| Compound | Symmetry | Case | Functional | Remark | Result | experiment |
|---|---|---|---|---|---|---|
| rhombohedral W₃VCrN₅ | R3m | at 1.5 GPa | HSE06 | not the ground state | theoretical E_gap 0.00 eV | - |
| tetragonal Ni₉AlSn₂ | I4/mmm | I4/mmm atomic arrangement with 56% mixed pairs | PET-OMat-S (machine-learned potential) | - | E_form -0.26 eV per atom | - |
| monoclinic Rb₂Na₃Br₅ | C2/m | +0.5% uniaxial strain parallel to [001] | EV93 | - | theoretical E_gap 4.80 eV | - |
| HF3 | P21/m | - | r²SCAN+D3(BJ) | doubtful: it relaxed to a cell whose proportions differ from the given one's by over 8% | E_form -0.79 eV per atom | - |
| cubic Pd₃Sn₇ | Im-3m | - | r2SCAN | - | mean atomic volume 22.7 Å³/atom | - |
| trigonal Ga₃PAsSb | P3m1 | -2% uniaxial strain parallel to [0001] | PET-MAD-S 1.6 (machine-learned potential) | - | strain energy 3.870 meV/atom; applied uniaxial stress (σ > 0 for tension) -2.546 GPa | - |
| hexagonal Mg₂ZnBN₃ | P6₃/mmc | -2.25% equibiaxial strain in (0001), other strain components zero | HSE06 | - | theoretical minimum direct band gap 2.207 eV; directional harmonic mean hole mass ⟨1/mh*⟩⁻¹ 0.514 m0; strain energy 11.78 meV/atom; mean in-plane stress σ∥ (positive = tensile) -7.208 GPa | - |
| orthorhombic K₂LiAs | Cmcm | - | WC | - | E_form -0.53 eV per atom | - |
| monoclinic Cs₃RbGa₄H₄ | Pm | - | LDA | - | near-Fermi-level density of states (DOS, window half-width ≈ 0.4 eV) 0.257 states/eV per atom | - |
| orthorhombic Mg₃CdF₈ | Cmmm | under biaxial strain of +3% in the (100) plane | HSE06@PBE | - | theoretical minimum direct band gap 7.364 eV | - |
| K2NaSnOF5 | I4mm | - | SevenNet-l3i5 (machine-learned potential) | - | mean atomic volume 16.4 Å³/atom | - |
| La2RuTiO6 | P4/mmm | - | MACE-MPA-0 (machine-learned potential) | - | E_form -2.76 eV per atom | - |
| trigonal Sn₄S₂Se₅Te | P3m1 | - | r2SCAN | - | reflectivity R(λ = 589 nm) 32.25 %; n(589 nm) 3.441; Im(ñ) at 589 nm 0.772; n(193 nm) 1.770; Im(ñ) at 193 nm 2.528 | - |
| MnCo2Pb | Fm-3m | -1.5% uniaxial strain along [001] | PBEsol | - | mass density 11.71 g cm⁻³; nearest-neighbor distance averaged over all atoms 2.597 angstrom; shortest Co–neighbor distance in the first coordination shell 2.597 angstrom; maximum distance from Co to its first-shell neighbors 2.597 angstrom; avg. transverse strain εT 0.603 % | - |
| cubic aluminium nitride | F-43m | at 9 GPa | LAK | - | mean atomic volume 10.1 Å³/atom | AlN (P63mc) at ambient pressure: volume 10.43 Å³/atom (diffraction) |
| tetragonal Ga₂TeSe₄ | I4/m | - | LDA | - | electron effective mass m* 0.23 m0 | - |
| Zn2Si2P3As | C2 | - | M05 | - | theoretical minimum direct band gap 2.917 eV | - |
| orthorhombic ScRh₄In₃ | Pmmm | +1.5% uniaxial strain parallel to [010] | r2SCAN | - | maximum distance from Rh to its first-shell neighbors 3.327 angstrom; avg. transverse strain εT -0.491 % | - |
| PbIn2SnO6 | R-3 | - | r²SCAN+rVV10 | doubtful | directional harmonic mean hole mass ⟨1/mh*⟩⁻¹ 1.396 m0 | - |
| cubic Cu₇Cd | Fm-3m | - | r²SCAN-L | - | theoretical E_gap 0.00 eV | - |
| hexagonal La₃ScSb₅ | P6₃/mcm | - | PET-OMat-S (machine-learned potential) | without LO-TO splitting | highest Γ-point phonon frequency 253 1/cm | - |
| monoclinic Mg₂LuSbO₆ | C2/m | - | HSE06 | - | theoretical E_gap 4.27 eV | - |
| triclinic C₁₆H₁₀CdN₄O₂ | P-1 | - | TASK | - | directional harmonic mean hole mass ⟨1/mh*⟩⁻¹ 2.637 m0 | - |
| Mn4As3 | C2/m | - | PBEsol | not the ground state | total magnetic moment per atom 1.17 μB/atom | - |
| B20 chromium monogermanide | P2₁3 | at 9 GPa | PBEsol | - | total magnetic moment per atom 0.27 μB/atom | - |
| cubic Ti₄IrRh₃As₄ | P-43m | - | r2SCAN | - | electron effective mass m* 0.62 m0 | - |
| V4Ni | Fmmm | - | SevenNet-0 (machine-learned potential) | - | E_form -0.05 eV per atom | - |
| triclinic CaCdGe₂As₄ | P1 | - | PBEsol | - | E_form -0.22 eV per atom | - |
| cubic Ti₂CoMg | F-43m | - | LDA | - | mean atomic volume 14.3 Å³/atom | - |
| orthorhombic Mg₂BeS₂Te | Cmc2₁ | - | r2SCAN | - | mean atomic volume 22.6 Å³/atom | - |
| orthorhombic Ir₅Co | Cmmm | - | SevenNet-0 (machine-learned potential) | - | E_form 0.03 eV per atom | - |
| orthorhombic Ni₄Ru₃Al | Pmmm | under biaxial strain of -1.5% in the (001) plane | PBEsol | - | mean atomic volume 11.7 Å³/atom | - |